{"compound": "baddeleyite-type TiO2", "system": "(100)-plane biaxial strain: +1%", "method": "rSCAN", "computed band gap [eV]": 2.5, "measured": "unstrained TiO2 (phase not stated): band gap 3.0 eV (298 K)"}
{"compound": "Mg3Al2O6", "space_group": "R3m", "system": "-0.8% biaxial strain in the (0001) plane", "method": "rigid-ion Morse (force field)", "volume per atom [Å³ per atom]": 10}
{"compound": "alpha-Ga2O3", "space_group": "R-3c", "system": "+1.6% biaxial strain in the (0001) plane, other dimensions held", "method": "PBEsol", "mean nearest-neighbour distance [Å]": 1.955, "shortest O–neighbor distance in the first coordination shell [Å]": 1.955, "maximum first-shell O–neighbour separation r_max [Å]": 2.102}
{"compound": "SnSiO4", "space_group": "Cmmm, no. 65", "system": "applied [010]–[100] shear of +4.5%", "method": "PBEsol", "mean nearest-neighbour distance [Å]": 1.840, "shortest Sn–neighbor distance in the first coordination shell [Å]": 2.020, "maximum first-shell Sn–neighbour separation r_max [Å]": 2.082}
{"compound": "wurtzite AlAs", "method": "PET-OMAD-S (machine-learned potential)", "volume per atom [Å³ per atom]": 23, "measured": "AlAs (F-43m): volume 22.67 Å³/atom (diffraction)"}
{"compound": "Ba2ZrPbO6 (barium zirconium lead oxide)", "space_group": "Fm-3m, no. 225", "system": "-3% (001) biaxial strain, out-of-plane dimension fixed", "method": "r²SCAN+rVV10", "computed band gap [eV]": 3.1}
{"compound": "Ga5AlN6 (gallium aluminum nitride)", "space_group": "P3m1, no. 156", "system": "+1% axial strain in the [11-20] direction", "method": "PBEsol", "volume per atom [Å³ per atom]": 11}
{"compound": "Pt-Cd-In compound Pt3Cd3In2", "space_group": "Pmm2, no. 25", "method": "PBE", "D(E) averaged from about 0.2 eV below to about 0.2 eV above EF [states/eV per atom]": 0.327}